Task: estimate the r2SCAN shifted to the HSE06 gap+SOC result for lead(II) telluride (Cm).
Answer: index of refraction for b-polarized light (589 nm) 4.60, refractive index at 589 nm in a direction 31° from the a axis 4.67 and n at 589 nm along the indicatrix axis 58° from the crystallographic c axis 5.04
Experimentally, PbTe (Fm-3m) has a refractive index of 5.76 (at 8266 nm).

Task: estimate the r2SCAN+rVV10 shifted to the HSE06 gap result for NdH2Br (R-3m).
Answer: n⊥c (λ = 589 nm) 2.49 and refractive index for 589 nm light polarised parallel to the c-axis 2.23

Q: What does r2SCAN shifted to the HSE06 gap give for Ca2MgWN4 (Pmn21)?
A: The refractive index for 589 nm light polarised parallel to the a-axis is 2.31, the index of refraction for b-polarized light (589 nm) is 2.29 and the refractive index for 589 nm light polarised parallel to the c-axis is 2.28.

Task: estimate the r2SCAN shifted to the HSE06 gap+SOC result for K2SrPa2O7 (I4/mmm).
Answer: n⊥c (λ = 589 nm) 1.84 and refractive index for 589 nm light polarised parallel to the c-axis 1.89

Task: estimate the r2SCAN+rVV10 shifted to the HSE06 gap result for HgCd2Te3 (Cmc21).
Answer: refractive index for 589 nm light polarised parallel to the a-axis 3.12, index of refraction for b-polarized light (589 nm) 3.13 and refractive index for 589 nm light polarised parallel to the c-axis 3.15

Task: estimate the r2SCAN+rVV10 shifted to the HSE06 gap result for chalcopyrite copper indium telluride.
Answer: n⊥c (λ = 589 nm) 4.08 and refractive index for 589 nm light polarised parallel to the c-axis 4.07
In experiments on it, the refractive index is 3.05 (300 K, long-wavelength limit).

Q: What does r2SCAN+U shifted to the HSE06 gap give for AgFe2F8 (C2/m)?
A: The index of refraction for b-polarized light (589 nm) is 1.68, the n at 589 nm along the indicatrix axis 43° from the crystallographic c axis is 1.74 and the refractive index at 589 nm in a direction 33° from the a axis is 1.97.

Task: estimate the r2SCAN+rVV10 shifted to the HSE06 gap result for CsTcHBr6 (P-1).
Answer: refractive index at 589 nm in a direction 41° from the a axis 2.15, n at 589 nm along the indicatrix axis 32° from the crystallographic c axis 2.35 and refractive index at 589 nm for light polarized at 40° to b 2.48

Q: What does r2SCAN+U shifted to the HSE06 gap give for CrTiTaO6 (P-31c)?
A: The n⊥c (λ = 589 nm) is 2.46 and the refractive index for 589 nm light polarised parallel to the c-axis is 2.29.

Q: What does r2SCAN+rVV10 shifted to the HSE06 gap give for C11H13BrO3 (C2)?
A: The refractive index at 589 nm in a direction 43° from the a axis is 1.58, the index of refraction for b-polarized light (589 nm) is 1.73 and the n at 589 nm along the indicatrix axis 10° from the crystallographic c axis is 1.86.

Q: What does r2SCAN+rVV10 shifted to the HSE06 gap give for C22H32N2NiO10 (P1)?
A: The refractive index at 589 nm in a direction 26° from the a axis is 1.60, the refractive index at 589 nm for light polarized at 32° to b is 1.71 and the n at 589 nm along the indicatrix axis 35° from the crystallographic c axis is 1.76.

Q: What does r2SCAN+rVV10 shifted to the HSE06 gap give for NaH2I (Pmmn)?
A: The refractive index for 589 nm light polarised parallel to the a-axis is 1.69, the index of refraction for b-polarized light (589 nm) is 1.72 and the refractive index for 589 nm light polarised parallel to the c-axis is 1.65.

Q: What does r2SCAN shifted to the HSE06 gap give for ZnIn2GeN4 (I-42m)?
A: The n⊥c (λ = 589 nm) is 2.60 and the refractive index for 589 nm light polarised parallel to the c-axis is 2.68.

Q: What does r2SCAN+rVV10 shifted to the HSE06 gap give for Rb2PaI2Br4 (I4/mmm)?
A: The n⊥c (λ = 589 nm) is 1.80 and the refractive index for 589 nm light polarised parallel to the c-axis is 1.83.

Task: estimate the r2SCAN+rVV10 shifted to the HSE06 gap result for ScAlCl6 (C2).
Answer: index of refraction at 589 nm for light polarized perpendicular to the ab-plane 1.80, refractive index for 589 nm light polarised parallel to the a-axis 1.85 and index of refraction for b-polarized light (589 nm) 1.86

Q: What does r2SCAN shifted to the HSE06 gap give for SrY2PdO6 (P21/c)?
A: The refractive index at 589 nm in a direction 10° from the a axis is 2.25, the n at 589 nm along the indicatrix axis 44° from the crystallographic c axis is 2.26 and the index of refraction for b-polarized light (589 nm) is 2.26.

Q: What does r2SCAN shifted to the HSE06 gap give for AgRhSe2 (P63/mmc)?
A: The n⊥c (λ = 589 nm) is 4.63 and the refractive index for 589 nm light polarised parallel to the c-axis is 3.68.

Q: What does r2SCAN+rVV10 shifted to the HSE06 gap give for Ba2SrCa3Te6 (C2/m)?
A: The index of refraction for b-polarized light (589 nm) is 2.58, the refractive index at 589 nm in a direction 45° from the a axis is 2.58 and the n at 589 nm along the indicatrix axis 31° from the crystallographic c axis is 2.60.

Task: estimate the r2SCAN shifted to the HSE06 gap result for NaLi2YBi2 (P-3m1).
Answer: n⊥c (λ = 589 nm) 4.55 and refractive index for 589 nm light polarised parallel to the c-axis 3.85

Task: estimate the r2SCAN shifted to the HSE06 gap+SOC result for α-bismuth octaborate.
Answer: index of refraction for b-polarized light (589 nm) 1.72, refractive index at 589 nm in a direction 27° from the a axis 1.73 and n at 589 nm along the indicatrix axis 12° from the crystallographic c axis 1.82

Task: estimate the r2SCAN+rVV10 shifted to the HSE06 gap result for C6H9IS3 (P-1).
Answer: refractive index at 589 nm for light polarized at 27° to b 1.72, refractive index at 589 nm in a direction 46° from the a axis 2.03 and n at 589 nm along the indicatrix axis 44° from the crystallographic c axis 2.07

Task: estimate the r2SCAN+rVV10 shifted to the HSE06 gap result for RbKSiS3 (C2/m).
Answer: index of refraction for b-polarized light (589 nm) 1.89, refractive index at 589 nm in a direction 10° from the a axis 1.99 and n at 589 nm along the indicatrix axis 26° from the crystallographic c axis 1.99

Task: estimate the r2SCAN shifted to the HSE06 gap result for CsLaO2 (R-3m).
Answer: n⊥c (λ = 589 nm) 1.97 and refractive index for 589 nm light polarised parallel to the c-axis 1.90

Q: What does r2SCAN+rVV10 shifted to the HSE06 gap give for NH4SmHP3O10 (P-1)?
A: The refractive index at 589 nm for light polarized at 40° to b is 1.61, the refractive index at 589 nm in a direction 28° from the a axis is 1.63 and the n at 589 nm along the indicatrix axis 44° from the crystallographic c axis is 1.63.

Q: What does r2SCAN shifted to the HSE06 gap give for Ca2WO5 (P21/c)?
A: The refractive index at 589 nm in a direction 6° from the a axis is 2.04, the refractive index at 589 nm nearly normal to the ab plane is 2.17 and the index of refraction for b-polarized light (589 nm) is 2.20.

Q: What does r2SCAN+rVV10 shifted to the HSE06 gap give for C2H3AgN4 (C2/c)?
A: The refractive index at 589 nm in a direction 38° from the a axis is 1.67, the index of refraction for b-polarized light (589 nm) is 1.91 and the n at 589 nm along the indicatrix axis 45° from the crystallographic c axis is 1.93.

Q: What does r2SCAN+rVV10 shifted to the HSE06 gap give for CaPb2SnBr8 (P2/m)?
A: The n at 589 nm along the indicatrix axis 39° from the crystallographic c axis is 2.23, the index of refraction for b-polarized light (589 nm) is 2.26 and the refractive index at 589 nm in a direction 38° from the a axis is 2.27.

Task: estimate the r2SCAN+rVV10 shifted to the HSE06 gap result for AgTiF6 (C2/m).
Answer: refractive index at 589 nm in a direction 48° from the a axis 1.64, n at 589 nm along the indicatrix axis 20° from the crystallographic c axis 1.82 and index of refraction for b-polarized light (589 nm) 1.83

Task: estimate the r2SCAN+rVV10 shifted to the HSE06 gap result for Cs3Ca2NpS6 (C2/m).
Answer: refractive index at 589 nm nearly normal to the ab plane 2.29, refractive index at 589 nm for light polarized at 36° to b 2.36 and refractive index at 589 nm in a direction 35° from the a axis 2.44

Q: What does r2SCAN+rVV10 shifted to the HSE06 gap give for RaCaMgP2 (Cmc21)?
A: The refractive index for 589 nm light polarised parallel to the a-axis is 3.15, the index of refraction for b-polarized light (589 nm) is 3.27 and the refractive index for 589 nm light polarised parallel to the c-axis is 3.18.

Q: What does r2SCAN+U shifted to the HSE06 gap give for Na3InCr2O6 (C2/m)?
A: The index of refraction at 589 nm for light polarized perpendicular to the ab-plane is 1.84, the index of refraction for b-polarized light (589 nm) is 1.97 and the refractive index for 589 nm light polarised parallel to the a-axis is 1.97.

Q: What does r2SCAN+U shifted to the HSE06 gap give for FeBO3 (P21/c)?
A: The n at 589 nm along the indicatrix axis 4° from the crystallographic c axis is 1.84, the refractive index (589 nm, nearly ⊥ bc plane) is 1.99 and the index of refraction for b-polarized light (589 nm) is 2.03.
When FeBO3 (R-3c) is measured, the refractive index is 2.101 (single crystal, at 1150 nm, in the basal plane, spectroscopic ellipsometry).